formula & symmetry & system & theory & remark & result & experimental value \\
\hline
ordered Rb$_{0.5}$Na$_{0.5}$LiO & Pmn2$_{1}$, orthorhombic & - & GGA-PBEsol & - & bulk modulus B$_{0}$ 26 GPa & - \\
ordered BaHf$_{0.75}$Zr$_{0.25}$S$_{3}$ & P$\bar{1}$, triclinic & - & PET-OMAD-S (machine-learned potential) & - & ΔE$_{mix}$ vs. Pnma BaZrS$_{3}$ and Pnma BaHfS$_{3}$ -0.387 meV per atom & - \\
arsenopyrite FeAsS(100) & - & 5.2 Å thin film & LDA & doubtful & work function φ 5.0 eV & - \\
PbI$_{2}$ & Cmce, orthorhombic & - & HSE06@PBE & - & calculated E$_{gap}$ 2.9 eV & PbI2 (P-3m1): band gap 2.4 eV (approximate) \\
Zr$_{3}$PtS$_{8}$ & R$\bar{3}$m, rhombohedral & neutral O interstitial (O$_{i}$), 24-atom supercell, elemental reference states & GGA-PBEsol & doubtful: it includes the strain energy of another functional's geometry & energy of formation 2.3 eV & - \\
ordered NbS$_{1.5}$Te$_{0.5}$ & Pmn2$_{1}$, orthorhombic & sheet, 4-layer slab & PBE+D3(BJ) & - & calculated E$_{gap}$ 0.0 eV & - \\
TlGaTe$_{2}$ & I4/mcm, tetragonal & - & vdW-DF-cx & - & volume 30 Å³/atom & volume 30.48 Å³/atom (diffraction) \\
PtTe & R$\bar{3}$m, rhombohedral & neutral Pt-on-Te antisite defect (Pt$_{Te}$), 28-site supercell & GGA-PBEsol & - & electronic DOS in a window of about ±0.4 eV centered on the Fermi energy 0.485 states/eV per atom & - \\
ordered Hf$_{0.5}$Ti$_{0.5}$O$_{2}$ & P2$_{1}$/m, monoclinic & - & HSE03 & - & calculated E$_{g}$ (direct) 5.013 eV & - \\
Sn$_{3}$S$_{2}$Se$_{4}$ & P3m1, trigonal & Cl-for-S substitution (Cl$_{S}$) (site 2 of 2), x_Cl = 12.5% & revPBE & - & calculated maximum gap around the Fermi energy 0.460 eV; calculated HOMO-LUMO energy gap ΔE$_{HL}$ 0.000 eV & - \\
ZrTi$_{2}$N$_{3}$(001) & Immm, orthorhombic & 13.8 Å thin film & r²SCAN & - & electronic DOS in a window of about ±0.2 eV centered on the Fermi energy 0.368 states/eV per atom & - \\
AuSb2 & Pa-3 & (001) surface, 10.2 Å film & GGA-PBEsol & - & electronic DOS in a window of about ±0.2 eV centered on the Fermi energy 0.387 states/eV per atom & - \\
CeAuSb2 & P4/nmm & - & PET-OMat-S (machine-learned potential) & - & volume 25 Å³/atom & - \\
GaAl4P5 & Imm2 & neutral Al vacancy (site 1 of 2), 30-atom cell & LDA & doubtful & net magnetic moment of the simulation cell (spin only) 0.002 μB; largest local magnetic moment (spin contribution) 0.000 μB & - \\
hexagonal GaTe & P63/mmc & sheet, 3 layers & LDA & - & electron affinity (EA) 4.3 eV & - \\
ordered HgSe$_{0.2}$Te$_{0.8}$ & Cm, monoclinic & - & GGA-PBEsol & - & unit-cell parameter a 15.13 Å; b 4.571 Å; cell length c 11.16 Å; theoretical density 7.888 g/cm3; average nearest-neighbor distance 2.758 Å; β (conventional cell) 119.7 ° & - \\
Al2SeS & - & Br substituting for S in a sheet, 1 in 8 & GGA-PBEsol & doubtful & work function φ 4.0 eV & - \\
HfZr3O8 & P-4m2 & - & HSE & - & calculated maximum gap around the Fermi energy 5.814 eV; calculated HOMO-LUMO energy gap ΔE$_{HL}$ 5.814 eV & - \\
KTiSn$_{2}$O$_{6}$ & Amm2, orthorhombic & - & LDA & - & volume 19 Å³/atom & - \\
6R-CaSi$_{2}$ & R$\bar{3}$m, rhombohedral & Sr-for-Ca substitution (Sr$_{Ca}$), 1 of 8 replaced & GGA-PBEsol & - & electronic DOS in a window of about ±0.4 eV centered on the Fermi energy 0.185 states/eV per atom & - \\
WNi$_{4}$(110) & I4/m, tetragonal & 12.0 Å thin film & revPBE & doubtful: it includes the strain energy of another functional's geometry & surface energy 2.4 J/m² & - \\
Ta$_{3}$GeSi$_{5}$(001) & C2, monoclinic & 19.9 Å thin film & r²SCAN & - & electronic DOS in a window of about ±0.2 eV centered on the Fermi energy 0.500 states/eV per atom & - \\
Sc2InGaO6 & R3 & neutral O vacancy (site 1 of 2), 40-atom cell & GGA-PBE & - & mean radial shift ⟨Δr⟩ of the defect's first neighbours (negative if inward) -0.056 Å; max. displacement of host atoms 0.589 Å & - \\
Fe$_{3}$NiB$_{4}$ & Pm, monoclinic & - & GGA-PBEsol & - & volume 8 Å³/atom & - \\